Simulation summary

InAlS3 [Cmc21] by r2SCAN+rVV10 -> cell volume per atom 22.3 A^3/atom
VWSn [No. 139] by DFT (r2SCAN) -> cell volume per atom 17.9 A^3/atom
NbTi2Mo2S10 [No. 8] by r2SCAN+D3(BJ) -> cell volume per atom 18.5 A^3/atom
ScSbTe [No. 62] by optPBE-vdW -> cell volume per atom 26.1 A^3/atom
LiZrRhSn [No. 216] by PET-OMAD-S (machine-learned potential) -> cell volume per atom 16.4 A^3/atom
Ti4AuAg [No. 123] by DFT (r2SCAN) -> cell volume per atom 17.0 A^3/atom
Zr6C3N2 [No. 12] by DFT (PBEsol) -> cell volume per atom 13.5 A^3/atom
WRuNi2 [No. 139] by DFT (r2SCAN) -> cell volume per atom 12.5 A^3/atom
MnCo4 [I4/m] by DFT (r2SCAN) -> cell volume per atom 11.4 A^3/atom
LaCoB2 [No. 9] by MACE-MPA-0 (machine-learned potential) -> cell volume per atom 14.6 A^3/atom
ordered ScGa2Al0.5In0.5O6 [No. 5] by DFT (PBEsol) -> cell volume per atom 11.4 A^3/atom
ruthenium diboride [No. 59] by DFT (PBEsol) -> cell volume per atom 8.8 A^3/atom [observed: volume 8.97 Å³/atom (diffraction)]
CsRbRuCl4Br2 [I-4m2] by DFT (PBEsol) -> cell volume per atom 29.0 A^3/atom
La4PtSeTe2 [No. 74] by DFT (r2SCAN) -> cell volume per atom 31.7 A^3/atom
U3ReO12 [No. 229] by DFT (r2SCAN) -> cell volume per atom 16.9 A^3/atom
Ni4PdAg3 [No. 69] by EAM (force field) -> cell volume per atom 14.2 A^3/atom
GdCo2B2 [No. 139] by DFT (PBEsol) -> cell volume per atom 11.7 A^3/atom
CuCl4 [No. 12] by vdW-DF-cx (remark: doubtful) -> cell volume per atom 23.2 A^3/atom
TiMo3 [No. 71] by DFT (PBEsol) -> cell volume per atom 15.3 A^3/atom
CrTaF6 [No. 123] by DFT (r2SCAN) -> cell volume per atom 16.1 A^3/atom
Al5InGa6O18 [No. 1] by DFT (r2SCAN) -> cell volume per atom 13.2 A^3/atom
Ta8Nb [I4/mmm] by DFT (PBEsol) -> cell volume per atom 17.7 A^3/atom
BaMnAlIn2 [No. 123] by r2SCAN+rVV10 -> cell volume per atom 24.5 A^3/atom
InTiO2 [No. 12] by hybrid DFT (HSE06) -> cell volume per atom 14.2 A^3/atom